Computed values

We ran DFT (PBEsol) on neutral oxygen in an interstitial position in Cs2KCdF6 (C2/m) (calculated in a cell of 30 atoms) and found that its greatest distance moved by any host atom is 1.255 angstrom.
When In3Ga2P3Sb2 (Cm) is calculated with DFT (r2SCAN) (remark: doubtful), the hole effective mass (harmonic mean over directions) is 0.092 m_0.
We ran HSEsol on Nb3W5 (Im-3m) and found that its mean density of states in a window of roughly ±0.4 eV centred on E_F is 0.442 states/eV per atom.
We ran rSCAN on Ta3NbO10 (Pm) and found that its calculated band-gap energy is 3.1 eV.
We ran hybrid DFT (HSE06) on WO2Cl2 (Cc) and found that its calculated band-gap energy is 3.2 eV. As measured, it has a band gap of 2.8 eV (UV-vis diffuse reflectance).
When Ca9TeSe2C9 (P-62m) is calculated with MACE-MPA-0 (machine-learned potential), the S-wave velocity of the polycrystalline material is 3.204 km/s and the Debye temperature from elastic wave velocities is 395.3 K.
When a neutral Ni interstitial in CaNiCu4 (P-6m2) (36-atom cell, from the pure elements) is calculated with DFT (LDA) (remark: doubtful: it includes the strain energy of another functional's geometry), the defect formation enthalpy ΔH_f is 1.3 eV.
We ran DSH on Nb4Pt5Sn5 (P1) and found that its calculated largest spacing between adjacent energy levels near the Fermi level is 1.111 eV and its calculated HOMO-LUMO gap is 1.111 eV.
We ran DFT (PBEsol) on Mg2La3In (C2/m) and found that its mean density of states in a window of roughly ±0.4 eV centred on E_F is 0.959 states/eV per atom.
We ran hybrid DFT (HSE06) on a (010) slab of Sr2LuNbO6 double perovskite (11.6 Å slab) and found that its calculated band-gap energy is 4.5 eV.
When the (100) surface of Cs5HBr4 (I4/mmm) (10.1 Å film) is calculated with DFT (r2SCAN), the E_vac − E_VBM is 3.9 eV.
When a barium substitutional on strontium (site 1 of 2) in LiSr3Ru2O9 (P-3) (1 out of 9) is calculated with r2SCAN+SOC (remark: doubtful: it includes the strain energy of another functional's geometry), the energy of substitution is 0.1 eV.
When Nb2Pd2SiGe (Pmn2_1) is calculated with DFT (PBEsol), the calculated band-gap energy is 0.0 eV.
We ran PBEsol+D3(BJ) on a sheet of BaBi2F12 (P-1) (thickness of 2 layers) and found that its conduction-band effective mass is 1.07 m_0.
We ran r2SCAN+rVV10 on a silicon substitutional on arsenic (site 2 of 5) in InAl5As5Sb (Pm) (1 out of 20) and found that its energy of substitution is 1.9 eV.
When K2NaLiAg4I8 (P222) is calculated with hybrid DFT (HSE06), the median photon energy hν for optical transitions is 7.334 eV.
We ran optB86b-vdW on a silicon substitutional on tin in MgSnF6 (R-3) (1 out of 4) and found that its calculated largest spacing between adjacent energy levels near the Fermi level is 4.879 eV and its calculated HOMO-LUMO gap is 4.879 eV.
When HgCrF6 (R-3) is calculated with GW (G0W0 from r2SCAN) (remark: doubtful), the calculated largest spacing between adjacent energy levels near the Fermi level is 2.800 eV.
When a (100) slab of TiGeO4 (I-4m2) (7.4 Å slab) is calculated with DFT (PBEsol), the EA is 4.2 eV.
When a neutral aluminum vacancy defect (site 1 of 2) in Ga3AlAs4 (R3m) (48-site supercell, all Δμ = 0 relative to the elemental phases) is calculated with r2SCAN+D4 (remark: doubtful: it includes the strain energy of another functional's geometry), the defect formation enthalpy ΔH_f is 4.4 eV.
We ran DFT (PBEsol) on a (010) slab of Ir5Pt (Cmmm) (11.6 Å slab) and found that its surface energy σ is 3.5 J/m².
We ran MS0 on a neutral aluminum vacancy defect in InAlPSb (P2_1/m) (32-site supercell, all Δμ = 0 relative to the elemental phases) (remark: doubtful: it includes the strain energy of another functional's geometry) and found that its defect formation enthalpy ΔH_f is 1.8 eV.
When a (010) slab of SrSb2 (P2_1/m) (8.7 Å slab) is calculated with DFT (r2SCAN), the mean density of states in a window of roughly ±0.2 eV centred on E_F is 0.243 states/eV per atom.
We ran hybrid DFT (HSE06) on RuRhCo (P3m1) and found that its mean density of states in a window of roughly ±0.4 eV centred on E_F is 0.727 states/eV per atom, its spin polarization around the Fermi energy is -10.30 % and its highest spin moment of any atom is 2.223 Bohr magnetons.